Simulation summary

When PbZn2Pt2O8 (Pnnm) is calculated with DFT (r2SCAN), the mean atomic volume is 11.7 Å³ per atom. We ran DFT (r2SCAN) on Sc4Hf2Si6O19N2 (C2/m, No. 12) and found that its mean atomic volume is 11.5 Å³ per atom. When KLaIn4I8 (I-4, No. 82) is calculated with r2SCAN+rVV10, the mean atomic volume is 38.6 Å³ per atom. We ran r2SCAN+U on MgVO3 (Cmcm) and found that its mean atomic volume is 13.9 Å³ per atom. Measurements on MgVO3 (Cmmm) find a volume of 13.88 Å³/atom (diffraction).